Relaxed structures from a DFT study of Sc on W's site in WO3 (P21/c)

They can include metastable forms and reference structures, such as a clean host or a free molecule. Learned potentials proposed many of the starting structures, and made any amorphous part.

A periodic cell (48 O, 1 Sc and 15 W atoms, charge +2, net moment 1 μB), relaxed in DD-RSH-CAM with forces of up to 0.29 eV/Å left:
64
Lattice="0 -10.3897 0 10.5708 0 0.0118 5.0934 -5.1948 7.7434" pbc="T T T"
O 3.776 -6.665 0.018
O 4.218 -1.532 0.024
O 9.507 -6.782 0.072
O 3.211 -9.046 1.095
O 2.558 -10.156 1.328
O 10.139 -10.234 1.518
O 7.712 -5.368 1.507
W 6.428 -8.99 1.664
O 5.063 -4.942 1.745
W 6.753 -3.911 1.669
W 11.65 -3.777 1.663
O 2.38 -5.312 1.817
O 7.572 -10.567 1.882
O 5.072 -10.274 1.878
O 2.733 -8.121 1.87
O 5.27 -7.621 1.908
O 10.282 -4.977 1.874
O 2.667 -2.584 1.886
O 10.595 -2.372 1.946
O 7.982 -7.926 1.985
W 9.068 -11.506 2.148
W 3.907 -6.214 2.062
O 8.052 -2.787 2.112
W 4.065 -11.841 2.192
W 9.194 -6.533 2.232
Sc 11.494 -9.21 2.343
O 5.425 -2.527 2.323
O 10.66 -7.483 2.385
O 6.634 -4.372 3.719
O 6.45 -9.101 3.807
O 3.87 -6.307 3.786
O 11.769 -3.883 3.792
O 3.745 -11.531 3.864
O 9.212 -11.375 3.868
O 8.894 -6.24 3.903
O 11.823 -9.771 4.118
W 6.609 -4.028 5.403
W 6.384 -8.949 5.522
W 11.681 -3.752 5.509
O 7.67 -12.996 5.583
O 4.958 -7.867 5.649
O 10.33 -7.91 5.569
O 12.968 -7.779 5.559
O 5.115 -13.191 5.689
O 10.282 -13.017 5.657
O 12.997 -12.911 5.763
O 5.186 -10.504 5.838
O 7.742 -10.351 5.842
W 11.936 -9.202 5.78
O 7.673 -7.717 5.767
O 10.445 -5.242 5.809
O 13.035 -5.146 5.813
W 9.258 -6.586 6.044
W 14.324 -6.372 6.032
O 5.174 -5.255 5.995
W 14.571 -11.82 6.106
W 9.04 -11.555 6.053
O 7.761 -5.161 6.12
O 10.411 -10.438 6.179
O 13.159 -10.372 6.271
O 11.609 -14.167 7.691
O 6.275 -8.966 7.677
O 11.632 -8.696 7.732
O 14.144 -6.677 7.709

A periodic cell (48 O, 1 Sc and 15 W atoms, charge +1), relaxed in DD-RSH-CAM with forces of up to 0.23 eV/Å left:
64
Lattice="0 -10.3897 0 10.5708 0 0.0118 5.0934 -5.1948 7.7434" pbc="T T T"
O 3.762 -6.727 0.026
O 9.422 -6.729 0.038
O 4.189 -1.509 0.019
O 2.989 -9.05 1.027
O 2.632 -10.303 1.519
O 10.188 -10.226 1.608
W 6.416 -9.008 1.645
O 7.696 -5.364 1.556
O 5.047 -4.983 1.723
W 6.708 -3.89 1.652
W 11.629 -3.807 1.671
O 2.385 -5.323 1.828
O 10.261 -4.954 1.85
O 7.61 -10.56 1.889
O 5.098 -10.242 1.866
O 5.414 -7.556 1.913
O 2.662 -2.585 1.923
O 8.038 -7.968 1.99
O 10.607 -2.374 1.972
O 2.966 -8.181 2.148
W 3.883 -6.281 2.079
O 8.028 -2.783 2.098
W 3.998 -11.791 2.184
W 9.1 -11.496 2.173
Sc 11.653 -9.106 2.203
O 10.683 -7.424 2.236
W 9.152 -6.557 2.213
O 5.401 -2.495 2.219
O 6.579 -4.344 3.729
O 6.467 -9.118 3.819
O 3.885 -6.296 3.81
O 11.765 -3.92 3.793
O 3.783 -11.538 3.886
O 9.194 -11.404 3.903
O 8.925 -6.268 3.903
O 11.677 -9.657 4.055
W 6.591 -4.017 5.41
W 6.395 -8.948 5.531
O 12.947 -7.753 5.541
W 11.684 -3.755 5.515
O 7.641 -12.974 5.569
O 10.291 -7.93 5.598
O 5.09 -13.202 5.718
O 10.26 -13.055 5.651
O 12.975 -12.9 5.728
W 11.894 -9.177 5.719
O 4.947 -7.889 5.653
O 5.206 -10.514 5.847
O 7.653 -7.695 5.762
O 10.471 -5.269 5.811
O 13.062 -5.132 5.828
O 7.761 -10.336 5.885
W 9.244 -6.566 6.045
W 14.328 -6.384 6.039
O 5.193 -5.273 6.009
W 14.553 -11.795 6.073
W 9.038 -11.574 6.071
O 13.147 -10.357 6.132
O 7.779 -5.144 6.094
O 10.429 -10.482 6.193
O 11.623 -14.174 7.666
O 6.286 -8.96 7.683
O 11.65 -8.722 7.702
O 14.165 -6.674 7.718

A periodic cell (48 O, 1 Sc and 15 W atoms, net moment 1 μB), relaxed in DD-RSH-CAM with forces of up to 0.22 eV/Å left:
64
Lattice="0 -10.3897 0 10.5708 0 0.0118 5.0934 -5.1948 7.7434" pbc="T T T"
O 3.829 -6.769 0.049
O 4.034 -1.536 0.04
O 9.193 -1.536 0.034
O 9.323 -6.672 0.088
O 10.589 -9.54 0.498
O 5.036 -5.072 1.592
W 6.436 -3.998 1.641
O 2.663 -10.574 1.74
W 6.563 -9.057 1.714
O 7.728 -5.253 1.74
W 1.254 -3.87 1.703
O 8.101 -10.387 1.84
O 5.315 -10.328 1.837
O 10.347 -4.895 1.845
O 2.43 -5.32 1.878
O 5.427 -7.637 1.987
O 10.756 -2.21 1.959
Sc 11.897 -9.122 2.088
O 8.017 -7.837 2.145
O 5.436 -2.491 2.101
W 9.074 -11.865 2.234
W 3.901 -11.73 2.236
O 2.846 -7.933 2.209
W 3.85 -6.526 2.195
O 2.767 -2.775 2.155
O 7.989 -2.798 2.235
O 10.658 -7.48 2.282
W 9.219 -6.489 2.275
O 6.533 -9.263 3.849
O 6.411 -4.208 3.789
O 9.255 -11.561 3.935
O 3.889 -11.475 3.949
O 3.993 -6.278 3.894
O 11.729 -4.005 3.869
O 11.605 -9.575 4.004
O 9.06 -6.16 3.973
O 12.942 -7.741 5.547
W 6.39 -3.842 5.475
O 4.958 -13.17 5.635
O 7.62 -12.951 5.626
W 6.569 -9.098 5.563
O 10.252 -7.916 5.624
W 11.852 -3.895 5.589
O 12.966 -12.898 5.708
W 11.672 -8.995 5.652
O 4.984 -8.005 5.714
O 7.662 -7.694 5.689
O 10.289 -13.164 5.787
O 7.854 -10.365 5.895
O 5.241 -5.387 5.948
O 13.137 -5.185 5.864
O 5.269 -10.533 5.979
O 10.519 -5.304 5.996
W 9.18 -11.738 6.105
W 14.395 -11.577 6.128
O 13.138 -10.317 6.061
W 14.472 -6.555 6.062
W 9.08 -6.36 6.107
O 7.796 -5.097 6.081
O 10.482 -10.53 6.17
O 6.165 -14.199 7.728
O 11.795 -14.153 7.74
O 6.46 -8.926 7.735
O 11.705 -8.794 7.686

A periodic cell (48 O, 1 Sc and 15 W atoms, charge -1), relaxed in DD-RSH-CAM with forces of up to 0.19 eV/Å left:
64
Lattice="0 -10.3897 0 10.5708 0 0.0118 5.0934 -5.1948 7.7434" pbc="T T T"
O 9.142 -1.502 0.039
O 3.939 -6.61 0.109
O 2.361 -9.546 0.372
O 2.366 -10.668 1.257
W 6.583 -3.884 1.632
O 4.922 -10.114 1.748
W 6.457 -9.128 1.672
O 7.717 -5.269 1.715
W 1.196 -3.935 1.666
O 7.572 -10.504 1.844
O 10.122 -10.217 1.812
O 2.451 -5.209 1.845
O 10.312 -4.983 1.758
O 5.075 -4.893 1.776
O 10.618 -7.508 1.897
Sc 11.826 -9.075 1.954
O 7.956 -7.905 2.047
W 3.88 -11.715 2.122
O 5.42 -7.523 2.111
W 9.164 -6.567 2.134
O 7.886 -2.66 2.104
O 2.622 -2.623 2.065
O 10.587 -2.426 2.12
O 5.322 -2.35 2.073
W 9.208 -11.646 2.256
O 2.787 -7.743 2.347
W 3.953 -6.46 2.289
O 3.792 -11.429 3.845
O 6.409 -9.242 3.84
O 11.859 -9.521 3.933
O 9.199 -6.35 3.852
O 6.462 -4.074 3.858
O 11.712 -4.048 3.855
O 9.094 -11.5 3.986
O 4.025 -6.089 3.996
W 6.412 -8.978 5.545
O 12.943 -12.861 5.618
W 11.939 -9.134 5.612
O 10.318 -8.016 5.55
O 7.698 -7.749 5.643
O 12.983 -7.668 5.574
W 6.636 -4.039 5.552
W 11.693 -3.768 5.555
O 10.237 -13.119 5.695
O 4.989 -7.875 5.678
O 7.923 -5.257 5.706
O 5.051 -13.192 5.794
O 7.643 -12.992 5.874
O 5.237 -10.525 5.918
O 10.589 -5.354 5.926
W 3.965 -11.784 6.012
O 7.797 -10.334 5.967
O 13.19 -10.307 6.037
W 9.302 -6.605 5.977
O 13.155 -5.051 5.975
W 9.084 -11.569 6.142
O 10.517 -10.521 6.05
W 14.379 -6.352 6.106
O 5.301 -5.281 6.184
O 11.634 -14.074 7.699
O 14.312 -11.877 7.724
O 6.355 -8.885 7.694
O 11.683 -8.791 7.662
O 9.193 -6.785 7.683

A periodic cell (48 O, 1 Sc and 15 W atoms, charge -3), relaxed in DD-RSH-CAM with forces of up to 0.20 eV/Å left:
64
Lattice="0 -10.3897 0 10.5708 0 0.0118 5.0934 -5.1948 7.7434" pbc="T T T"
O 3.97 -6.713 0.02
O 9.25 -6.721 0.016
O 3.997 -1.567 0.008
O 9.251 -1.57 0.01
O 2.544 -10.652 1.664
O 10.2 -10.287 1.696
W 6.536 -9.205 1.678
Sc 1.246 -9.115 1.668
W 1.266 -4.006 1.675
W 6.539 -3.888 1.741
O 7.7 -10.534 1.828
O 5.078 -10.218 1.776
O 2.466 -5.344 1.777
O 7.772 -5.264 1.776
O 5.1 -5.011 1.761
O 10.362 -5.009 1.761
O 2.853 -7.902 2.123
O 7.992 -7.927 2.115
O 5.469 -7.602 2.104
O 10.63 -7.503 2.115
O 8.02 -2.683 2.112
O 10.733 -2.462 2.134
O 5.402 -2.397 2.082
W 3.817 -11.748 2.204
W 9.3 -11.726 2.219
W 3.974 -6.577 2.214
W 9.158 -6.564 2.222
O 2.753 -2.826 2.176
O 3.828 -11.418 3.918
O 9.257 -11.443 3.939
O 11.761 -9.366 3.911
O 6.482 -9.312 3.856
O 3.921 -6.261 3.925
O 9.131 -6.268 3.938
O 6.498 -4.101 3.865
O 11.763 -4.15 3.87
O 4.921 -13.115 5.538
O 7.698 -12.816 5.535
W 6.455 -14.128 5.646
O 12.923 -12.873 5.64
W 6.461 -9.009 5.556
W 11.737 -9.006 5.584
O 4.977 -7.979 5.643
O 10.251 -7.967 5.628
O 7.648 -7.686 5.64
O 12.944 -7.679 5.622
W 11.747 -3.825 5.57
O 10.269 -13.165 5.669
O 7.918 -5.11 5.944
O 5.293 -10.542 5.997
O 10.576 -10.546 6.045
O 7.896 -10.281 5.966
O 13.173 -10.293 6.006
O 5.267 -5.366 5.965
O 10.588 -5.358 5.998
O 13.171 -5.098 5.981
W 9.127 -11.61 6.06
W 14.415 -11.607 6.061
W 9.127 -6.406 6.061
W 14.418 -6.415 6.064
O 6.435 -14.012 7.458
O 11.7 -14.105 7.704
O 6.427 -8.889 7.707
O 11.694 -8.846 7.742

A periodic cell (48 O, 1 Sc and 15 W atoms, charge -2, net moment 1 μB), relaxed in DD-RSH-CAM with forces of up to 0.30 eV/Å left:
64
Lattice="0 -10.3897 0 10.5708 0 0.0118 5.0934 -5.1948 7.7434" pbc="T T T"
O 3.894 -6.729 0.009
W 6.535 -9.226 1.647
W 1.263 -4.022 1.644
O 2.517 -10.652 1.711
O 10.179 -10.277 1.704
O 5.066 -10.227 1.736
O 7.757 -5.26 1.748
O 5.109 -5.002 1.718
O 10.356 -5.009 1.736
O 7.691 -10.552 1.848
O 2.461 -5.362 1.789
Sc 11.785 -9.131 1.885
O 5.46 -7.609 2.021
O 5.431 -2.404 2.003
W 3.817 -11.756 2.149
O 7.985 -7.927 2.073
O 10.607 -7.5 2.083
W 6.514 -3.925 2.083
O 2.78 -2.836 2.107
O 8.034 -2.699 2.08
O 10.75 -2.454 2.082
W 9.303 -11.741 2.211
O 2.851 -7.923 2.205
W 3.966 -6.598 2.189
W 9.129 -6.553 2.183
O 6.459 -9.285 3.826
O 6.485 -4.106 3.845
O 11.751 -4.123 3.842
O 3.882 -11.5 3.875
O 9.279 -11.494 3.94
O 9.098 -6.265 3.905
O 4.002 -6.245 3.9
O 11.66 -9.413 4.002
O 7.661 -12.842 5.533
W 6.473 -9.018 5.53
W 11.754 -3.831 5.545
O 4.939 -13.144 5.606
O 12.916 -12.861 5.606
O 4.986 -7.968 5.647
O 10.257 -7.981 5.591
O 7.648 -7.675 5.609
O 12.948 -7.629 5.624
O 10.263 -13.175 5.686
W 6.459 -14.099 5.874
O 5.271 -10.541 5.943
O 7.892 -10.296 5.897
O 13.161 -10.262 5.85
O 10.594 -5.379 5.94
O 7.922 -5.07 5.939
O 13.218 -5.073 5.909
W 14.39 -11.592 6.005
W 11.759 -8.902 5.977
W 9.113 -6.397 6.011
W 14.46 -6.398 6.04
O 5.335 -5.347 5.997
W 9.161 -11.606 6.058
O 10.566 -10.548 6.13
O 6.483 -13.952 7.597
O 11.731 -14.156 7.67
O 14.29 -11.851 7.708
O 6.444 -8.929 7.676
O 11.752 -8.816 7.717
O 9.077 -6.74 7.702
O 14.347 -6.719 7.725

A periodic cell (48 O, 1 Sc and 15 W atoms, charge +3), relaxed in DD-RSH-CAM with forces of up to 0.28 eV/Å left:
64
Lattice="0 -10.3897 0 10.5708 0 0.0118 5.0934 -5.1948 7.7434" pbc="T T T"
O 3.767 -6.796 0.021
O 9.53 -6.767 0.052
O 6.703 -3.466 0.06
O 4.018 -1.361 0.129
O 1.047 -8.963 0.238
O 10.625 -9.61 0.457
O 10.551 -10.051 1.601
O 7.813 -5.407 1.568
O 5.133 -5.056 1.556
W 6.524 -9.034 1.657
W 6.629 -4.124 1.684
W 1.196 -3.829 1.668
O 7.875 -10.55 1.846
O 5.155 -10.256 1.794
O 5.583 -7.553 1.885
O 2.494 -5.323 1.903
O 10.381 -4.949 1.859
O 10.752 -2.27 1.877
O 8.175 -7.969 2.033
O 2.796 -2.633 1.963
W 3.886 -6.441 2.149
W 9.045 -11.854 2.208
O 3.178 -8.08 2.153
W 4.184 -1.497 2.183
W 9.26 -6.568 2.265
O 8.077 -2.905 2.31
O 10.805 -7.461 2.361
O 5.549 -2.541 2.368
Sc 12.1 -8.795 2.671
O 6.533 -4.404 3.712
O 3.756 -11.354 3.77
O 6.553 -9.179 3.791
O 11.799 -3.926 3.808
O 9.341 -11.505 3.865
O 4.06 -6.263 3.853
O 8.994 -6.234 3.935
O 11.602 -9.741 4.229
W 6.456 -3.852 5.349
O 5.063 -13.151 5.509
O 7.699 -13.006 5.493
W 6.604 -9.118 5.512
O 12.974 -7.798 5.48
W 11.896 -3.881 5.534
O 13.061 -12.924 5.699
O 5.033 -7.955 5.713
O 7.715 -7.712 5.747
O 10.362 -13.094 5.757
O 5.263 -10.509 5.84
O 7.865 -10.399 5.788
W 11.688 -8.99 5.834
O 10.302 -7.869 5.759
O 13.086 -5.232 5.78
O 10.434 -5.25 5.894
W 14.504 -6.55 6.024
O 5.215 -5.302 5.986
W 9.225 -11.721 6.107
W 14.424 -11.582 6.127
W 9.056 -6.332 6.135
O 13.164 -10.338 6.247
O 7.724 -5.099 6.157
O 10.471 -10.483 6.359
O 11.801 -14.209 7.687
O 6.451 -9.023 7.704
O 14.268 -6.699 7.738

A periodic cell (48 O, 1 Sc and 15 W atoms, charge +3), relaxed in DD-RSH-CAM with forces of up to 0.37 eV/Å left:
64
Lattice="0 -10.3897 0 10.5708 0 0.0118 5.0934 -5.1948 7.7434" pbc="T T T"
O 3.777 -6.792 0.015
O 9.535 -6.758 0.055
O 6.708 -3.465 0.065
O 4.019 -1.348 0.126
O 0.995 -8.963 0.266
O 10.534 -9.637 0.481
O 5.12 -5.056 1.547
O 7.795 -5.43 1.568
O 10.533 -10.075 1.662
W 6.519 -9.033 1.658
W 6.627 -4.138 1.69
W 1.188 -3.828 1.671
O 7.864 -10.573 1.849
O 5.157 -10.253 1.797
O 5.593 -7.548 1.887
O 2.486 -5.336 1.899
O 10.377 -4.949 1.857
O 10.758 -2.265 1.882
O 8.185 -7.988 2.029
O 2.804 -2.643 1.955
O 3.186 -8.093 2.117
W 3.881 -6.444 2.14
W 4.183 -1.499 2.178
W 9.036 -1.48 2.213
O 10.805 -7.478 2.345
W 9.264 -6.581 2.256
O 8.087 -2.931 2.307
O 5.552 -2.541 2.368
Sc 12.119 -8.796 2.662
O 6.529 -4.404 3.703
O 3.75 -11.352 3.761
O 6.563 -9.173 3.793
O 4.046 -6.282 3.846
O 11.804 -3.931 3.807
O 9.334 -11.513 3.871
O 9.003 -6.244 3.926
O 11.634 -9.724 4.238
W 6.456 -3.845 5.338
O 5.071 -13.138 5.505
O 7.705 -13.002 5.485
W 6.614 -9.116 5.513
O 12.982 -7.777 5.507
W 11.905 -3.883 5.533
O 13.067 -12.92 5.698
O 5.044 -7.941 5.717
O 10.375 -13.086 5.759
O 5.255 -10.498 5.832
O 7.86 -10.396 5.793
W 11.694 -8.968 5.841
O 10.307 -7.855 5.756
O 7.724 -7.708 5.753
O 13.096 -5.223 5.787
O 10.434 -5.24 5.889
W 14.52 -6.548 6.027
O 5.216 -5.285 5.963
W 9.238 -11.724 6.099
W 14.418 -11.57 6.128
W 9.052 -6.321 6.13
O 7.723 -5.091 6.153
O 10.462 -10.468 6.345
O 13.163 -10.334 6.256
O 11.8 -14.211 7.687
O 6.446 -9.022 7.706
O 14.294 -6.685 7.748

A periodic cell (48 O and 16 W atoms), relaxed in HSE06 with forces of up to 0.23 eV/Å left:
64
Lattice="0 -10.3897 0 10.5708 0 0.0118 5.0934 -5.1948 7.7434" pbc="T T T"
O 9.232 -6.765 0.048
O 3.96 -6.742 0.046
O 3.948 -1.567 0.042
O 9.254 -1.546 0.054
O 2.481 -10.516 1.731
O 5.07 -10.211 1.696
O 10.362 -10.213 1.737
W 1.263 -9.18 1.663
W 6.422 -9.031 1.68
O 7.766 -5.318 1.729
O 5.076 -5.018 1.734
O 10.354 -5.013 1.7
W 6.547 -3.984 1.665
W 1.137 -3.837 1.673
O 7.741 -10.479 1.789
O 2.453 -5.287 1.783
O 2.747 -7.931 2.146
O 5.413 -7.569 2.102
O 10.727 -7.595 2.14
O 8.024 -2.734 2.148
O 5.439 -2.405 2.135
O 10.697 -2.376 2.114
W 3.931 -11.784 2.208
W 9.07 -11.66 2.2
O 8.033 -7.934 2.183
W 9.217 -6.59 2.214
W 3.784 -6.463 2.196
O 2.744 -2.738 2.17
O 6.464 -9.359 3.834
O 11.773 -9.334 3.839
O 11.752 -4.164 3.841
O 6.494 -4.145 3.83
O 3.902 -11.394 3.907
O 9.163 -11.414 3.92
O 3.876 -6.219 3.917
O 9.187 -6.194 3.912
W 6.576 -9.086 5.549
W 11.717 -8.969 5.546
W 6.432 -3.772 5.534
O 4.923 -13.159 5.596
O 7.614 -12.816 5.6
O 12.908 -12.823 5.573
O 10.205 -7.968 5.607
O 7.62 -7.625 5.565
O 12.905 -7.627 5.61
W 11.86 -3.889 5.556
O 10.23 -13.195 5.661
O 4.951 -7.99 5.652
O 10.591 -10.556 6.025
O 5.296 -10.547 6.047
O 7.916 -10.264 5.966
O 13.177 -10.245 6.017
O 5.302 -5.352 6.019
O 10.582 -5.357 6.049
O 13.196 -5.075 5.978
O 7.892 -5.041 6.015
W 9.225 -11.711 6.071
W 14.394 -11.574 6.092
W 14.511 -6.513 6.078
W 9.106 -6.378 6.086
O 6.399 -14.014 7.7
O 11.706 -13.987 7.708
O 6.416 -8.79 7.702
O 11.678 -8.824 7.698

A periodic cell (48 O, 1 Sc and 15 W atoms, charge +3), relaxed in HSE06 with forces of up to 0.22 eV/Å left:
64
Lattice="0 -10.3897 0 10.5708 0 0.0118 5.0934 -5.1948 7.7434" pbc="T T T"
O 3.783 -6.842 0.03
O 9.197 -1.562 0.018
O 9.517 -6.793 0.065
O 6.691 -3.43 0.057
O 3.993 -1.391 0.143
O 1.017 -8.919 0.239
O 10.552 -9.598 0.433
O 7.775 -5.443 1.55
O 10.522 -10.083 1.603
O 5.086 -5.008 1.561
W 6.523 -9.021 1.657
W 6.622 -4.119 1.683
W 1.206 -3.825 1.666
O 7.833 -10.589 1.811
O 5.129 -10.221 1.759
O 10.354 -4.927 1.812
O 5.606 -7.508 1.91
O 2.459 -5.367 1.862
O 10.8 -2.239 1.92
O 2.843 -2.688 2.009
O 8.205 -8.004 2.058
W 9.045 -11.854 2.206
O 3.21 -8.122 2.198
W 3.88 -6.451 2.155
W 4.193 -1.489 2.192
W 9.277 -6.57 2.26
O 8.129 -2.952 2.322
O 10.84 -7.45 2.399
O 5.606 -2.487 2.412
Sc 12.108 -8.857 2.601
O 6.532 -4.422 3.722
O 3.747 -11.3 3.776
O 6.568 -9.218 3.771
O 11.811 -3.992 3.792
O 9.322 -11.47 3.878
O 4.035 -6.237 3.871
O 9 -6.189 3.936
O 11.636 -9.759 4.203
W 6.437 -3.848 5.358
O 4.992 -13.191 5.491
O 7.641 -12.937 5.487
W 6.612 -9.118 5.509
O 12.931 -7.736 5.492
W 11.902 -3.892 5.532
O 10.316 -13.145 5.708
O 13.009 -12.861 5.657
O 4.984 -8.017 5.669
O 10.24 -7.917 5.737
O 7.658 -7.64 5.706
O 7.921 -10.337 5.829
W 11.674 -8.986 5.815
O 13.153 -5.179 5.832
O 5.315 -10.559 5.854
O 10.492 -5.299 5.922
W 14.507 -6.578 6.027
O 5.281 -5.366 5.99
W 9.232 -11.74 6.101
W 14.418 -11.575 6.127
W 9.047 -6.325 6.137
O 7.778 -5.023 6.197
O 13.201 -10.28 6.264
O 10.524 -10.529 6.364
O 11.804 -14.152 7.67
O 6.462 -8.969 7.683

A periodic cell (48 O, 1 Sc and 15 W atoms, charge +1), relaxed in HSE06 with forces of up to 0.16 eV/Å left:
64
Lattice="0 -10.3897 0 10.5708 0 0.0118 5.0934 -5.1948 7.7434" pbc="T T T"
O 1.043 -8.947 0.001
O 9.185 -1.59 0.049
O 3.817 -6.814 0.063
O 9.34 -6.761 0.114
O 4.082 -1.616 0.059
O 10.542 -9.499 0.509
O 2.603 -10.595 1.614
O 7.691 -5.357 1.65
O 4.991 -5.014 1.578
W 6.475 -4.05 1.645
W 6.541 -9.017 1.713
W 1.198 -3.842 1.694
O 7.978 -10.459 1.798
O 5.176 -10.239 1.761
O 10.287 -4.854 1.779
O 2.398 -5.302 1.852
O 5.473 -7.561 2.019
O 10.773 -2.167 1.986
Sc 11.822 -9.048 2.125
W 9.046 -11.872 2.231
O 2.909 -8.022 2.229
O 8.077 -7.913 2.211
W 3.818 -6.517 2.187
O 2.766 -2.663 2.16
O 5.519 -2.452 2.224
W 4.05 -11.779 2.26
W 9.217 -6.497 2.289
O 8.046 -2.892 2.287
O 10.741 -7.387 2.359
O 6.513 -9.338 3.823
O 6.44 -4.298 3.784
O 11.735 -4.041 3.836
O 9.233 -11.504 3.931
O 3.929 -11.394 3.947
O 3.962 -6.233 3.892
O 11.628 -9.655 4.005
O 9.038 -6.082 3.971
O 12.911 -7.713 5.513
W 6.398 -3.86 5.473
O 4.926 -13.215 5.585
O 7.591 -12.922 5.588
W 6.572 -9.103 5.551
O 10.222 -7.96 5.586
O 7.63 -7.653 5.632
W 11.862 -3.894 5.57
O 10.254 -13.198 5.744
O 12.941 -12.853 5.654
W 11.678 -9.011 5.65
O 4.942 -8.052 5.67
O 7.899 -10.321 5.925
O 13.178 -5.144 5.896
O 5.322 -10.579 6.038
O 5.292 -5.44 5.983
O 10.565 -5.341 6.024
W 9.189 -11.746 6.107
O 13.183 -10.283 6.13
W 14.478 -6.571 6.066
W 9.093 -6.372 6.125
W 14.411 -11.592 6.153
O 10.53 -10.569 6.22
O 7.838 -5.065 6.158
O 11.797 -14.073 7.734
O 6.456 -8.858 7.721
O 11.703 -8.727 7.713

A periodic cell (48 O, 1 Sc and 15 W atoms, charge +3), relaxed in DD-RSH-CAM with forces of up to 0.58 eV/Å left:
64
Lattice="0 -10.3897 0 10.5708 0 0.0118 5.0934 -5.1948 7.7434" pbc="T T T"
O 3.829 -6.739 0.031
O 9.495 -6.725 0.082
O 4.143 -1.393 0.066
O 1.262 -9.387 0.255
O 0.602 -10.44 0.513
O 7.804 -5.346 1.54
O 10.393 -10.192 1.59
O 5.143 -5.023 1.603
W 6.619 -4.048 1.617
W 6.483 -9.004 1.694
W 1.164 -3.799 1.677
O 5.035 -10.177 1.826
O 10.365 -4.9 1.838
O 7.779 -10.521 1.915
O 5.526 -7.532 1.949
O 2.523 -5.216 1.919
O 2.742 -2.45 1.948
O 10.705 -2.299 1.924
O 3.023 -7.971 2.12
O 8.116 -7.941 2.07
W 4.178 -11.826 2.243
W 9.044 -11.769 2.222
W 3.852 -6.409 2.196
O 8.057 -2.836 2.249
Sc 11.881 -8.789 2.323
W 9.19 -6.521 2.267
O 5.542 -2.497 2.299
O 10.767 -7.301 2.422
O 6.545 -4.304 3.727
O 6.496 -9.165 3.844
O 11.831 -3.899 3.827
O 3.89 -11.463 3.908
O 9.312 -11.476 3.898
O 3.991 -6.279 3.901
O 8.938 -6.166 3.933
O 11.734 -9.676 4.059
W 6.522 -3.896 5.385
O 7.799 -13.045 5.546
O 13.04 -7.868 5.512
W 11.9 -3.838 5.547
W 6.605 -9.07 5.559
O 10.394 -7.84 5.598
O 5.15 -13.174 5.656
O 13.114 -12.943 5.729
W 11.612 -9.146 5.716
O 7.845 -7.792 5.739
O 10.426 -13.021 5.772
O 7.831 -10.432 5.829
O 5.172 -7.755 5.774
O 13.13 -5.197 5.839
O 5.237 -10.426 5.918
O 5.138 -5.233 5.928
O 10.464 -5.201 5.869
W 14.281 -6.691 6.033
W 9.134 -11.767 6.09
W 14.448 -11.572 6.147
W 9.147 -6.369 6.095
O 7.701 -5.233 6.059
O 10.444 -10.437 6.238
O 13.128 -10.377 6.195
O 11.753 -14.18 7.725
O 6.465 -8.964 7.71
O 11.759 -8.668 7.721
O 14.158 -6.761 7.75

A periodic cell (48 O and 16 W atoms), relaxed in DD-RSH-CAM with forces of up to 0.31 eV/Å left:
64
Lattice="0 -10.3897 0 10.5708 0 0.0118 5.0934 -5.1948 7.7434" pbc="T T T"
O 9.384 -6.739 0.041
O 3.936 -6.6 0.04
O 4.089 -1.539 0.039
O 9.213 -1.417 0.05
O 2.54 -10.507 1.716
W 1.425 -9.12 1.675
W 6.38 -9.031 1.686
O 7.818 -5.32 1.747
W 6.709 -3.931 1.686
W 11.661 -3.839 1.688
O 7.754 -10.441 1.85
O 5.105 -10.284 1.832
O 10.439 -10.256 1.839
O 2.463 -5.248 1.842
O 10.389 -5.104 1.833
O 5.142 -5.044 1.832
O 7.966 -7.907 2.024
O 5.32 -7.628 2.033
O 2.678 -2.712 2.025
O 10.599 -2.451 2.035
O 2.714 -7.869 2.064
O 7.993 -2.674 2.083
W 3.945 -11.843 2.203
W 9.136 -11.512 2.188
O 10.663 -7.715 2.16
W 9.235 -6.648 2.21
W 3.857 -6.317 2.184
O 5.377 -2.506 2.152
O 11.886 -9.351 3.846
O 6.463 -9.19 3.835
O 11.75 -3.998 3.845
O 3.825 -11.551 3.901
O 9.158 -11.439 3.911
O 9.125 -6.371 3.915
O 3.87 -6.239 3.905
O 6.582 -4.159 3.854
W 6.406 -8.965 5.546
O 5.032 -13.16 5.642
W 11.914 -9.136 5.556
W 6.626 -3.94 5.561
W 11.692 -3.769 5.556
O 10.25 -13.093 5.673
O 7.686 -12.891 5.66
O 12.95 -12.89 5.73
O 10.326 -7.974 5.659
O 4.971 -7.887 5.663
O 7.669 -7.695 5.721
O 12.975 -7.7 5.66
O 5.242 -10.508 5.904
O 7.822 -10.287 5.931
O 10.531 -5.322 5.911
O 13.106 -5.095 5.944
O 10.528 -10.493 5.973
O 13.169 -10.355 5.988
O 5.24 -5.293 5.989
O 7.889 -5.155 5.978
W 14.538 -11.768 6.069
W 9.086 -11.55 6.076
W 9.255 -6.576 6.065
W 14.372 -6.354 6.087
O 6.424 -14.077 7.713
O 11.59 -14.116 7.71
O 6.31 -8.921 7.7
O 11.724 -8.893 7.725
